Calculated properties

According to DFT-r2SCAN, half-Heusler MgCuSn has a volume of 19.6 Å^3/atom. When it is measured, the volume is 20.09 Å³/atom (diffraction).
According to DFT-r2SCAN, HfTa3C2 (space group P3m1, trigonal) has a volume of 14.3 Å^3/atom.
At the DFT-r2SCAN level, Ag8In (space group I4/mmm, tetragonal) shows a volume of 17.8 Å^3/atom.
At the DFT-r2SCAN level, MgCu2Si (space group Fm-3m, cubic) shows a volume of 13.2 Å^3/atom.
According to DFT-r2SCAN, YTiP (space group P4/nmm, tetragonal) has a volume of 18.9 Å^3/atom.
At the DFT-r2SCAN level, Nb2VRu5B2 (space group P4/mbm) shows a volume of 12.7 Å^3/atom.
At the r2SCAN+U level, MnSb4O12 (space group P1) shows a volume of 11.8 Å^3/atom.
According to DFT-r2SCAN, Mn3Ir (space group P6_3/mmc, hexagonal) has a volume of 14.1 Å^3/atom.
According to r2SCAN+rVV10, 1T-TiS2 has a volume of 19.3 Å^3/atom. In experiments on TiS2 (P-3m1), the volume is 19.14 Å³/atom (diffraction).
According to DFT-HSE06, CdZn2S3 (space group Imm2, orthorhombic) has a volume of 21.6 Å^3/atom.
According to DFT-r2SCAN, tetragonal TmAgTe2 has a volume of 28.9 Å^3/atom.
At the DFT-r2SCAN level, Pt3Cu4Zn (space group Pmmm, orthorhombic) shows a volume of 13.2 Å^3/atom.
According to r2SCAN+U, Rb3CuO2 (space group P4_12_12, tetragonal) has a volume of 23.3 Å^3/atom. When Rb3CuO2 (P21/c) is measured, the volume is 23.79 Å³/atom (diffraction).
According to DFT-r2SCAN, PdTlPb (space group Fmmm, orthorhombic) has a volume of 23.1 Å^3/atom.
According to r2SCAN+rVV10, K2AsS3 (space group C2/m, monoclinic) has a volume of 29.9 Å^3/atom.
At the DFT-r2SCAN level, Hf2Mo2C3 (space group R-3m) shows a volume of 12.4 Å^3/atom.
According to DFT-PBEsol, TaMoN (space group P4/nmm, tetragonal) has a volume of 12.1 Å^3/atom. Experimentally, it has a volume of 12.34 Å³/atom (diffraction).
According to DFT-PBEsol, LaCuSi (space group P6_3/mmc, hexagonal) has a volume of 20.7 Å^3/atom. Experimentally, it has a volume of 21.41 Å³/atom (diffraction).
According to r2SCAN+rVV10, Pb2EuI6 (space group P-31m, trigonal) has a volume of 42.8 Å^3/atom.
At the DFT-r2SCAN level, V8O15 (space group P-1, triclinic) shows a volume of 9.9 Å^3/atom. Experimentally, it has a volume of 9.90 Å³/atom (diffraction).
At the HSEsol level, Cd2SnGeP4 (space group I-4, tetragonal) shows a volume of 23.3 Å^3/atom.
According to r2SCAN+U, LuTiO3 perovskite has a volume of 11.3 Å^3/atom.
At the DFT-r2SCAN level, Zr10Sn3Sb3 (space group P-62m, hexagonal) shows a volume of 22.6 Å^3/atom.
At the DFT-r2SCAN level, Li7NbO6 (space group P1) shows a volume of 8.9 Å^3/atom.